{"compound": "Ga2GeO5", "space_group": "Pnnm", "method": "DFT-HSE06", "volume [Å^3/atom]": 12.3}
{"compound": "Co7Hf2", "space_group": "Fmmm", "method": "DFT-r2SCAN", "volume [Å^3/atom]": 12.8}
{"compound": "Fe4Al3Si", "space_group": "P4/mmm", "system": "no spin", "method": "DFT-r2SCAN", "volume [Å^3/atom]": 11.1}
{"compound": "In3Pt2", "space_group": "P-3m1", "method": "DFT-r2SCAN", "volume [Å^3/atom]": 20.1}
{"compound": "Sr2FePdO6", "space_group": "R-3", "method": "DFT-r2SCAN", "volume [Å^3/atom]": 11.8}
{"compound": "Pt6MnMo", "space_group": "P4/mmm", "method": "DFT-r2SCAN", "volume [Å^3/atom]": 15.2}
{"compound": "Sc4PdZn3", "space_group": "P4/mmm", "method": "DFT-r2SCAN", "volume [Å^3/atom]": 18.3}
{"compound": "Ta2TiC3", "space_group": "Immm", "method": "DFT-r2SCAN", "volume [Å^3/atom]": 10.8}
{"compound": "FeCo5Ga4", "space_group": "R-3m", "method": "DFT-r2SCAN", "volume [Å^3/atom]": 11.6}
{"compound": "CdCu2GeTe2Se2", "space_group": "Fmm2", "method": "DFT-r2SCAN", "volume [Å^3/atom]": 25.8}
{"compound": "cubic antiperovskite Ca3PN", "method": "r²SCAN+rVV10", "volume [Å^3/atom]": 20.6, "measured": "volume 21.16 Å³/atom (diffraction)"}
{"compound": "Fe7Hf2", "space_group": "C2/m", "method": "DFT-r2SCAN", "volume [Å^3/atom]": 13.7}